Benchmark for C5H9N9O2S (P-1)

### Volume
| source | value | notes |
|---|---|---|
| r2SCAN+rVV10 | 9.56 Å³/atom | calculated |
| expt. | 10.03 Å³/atom | 150 K, diffraction |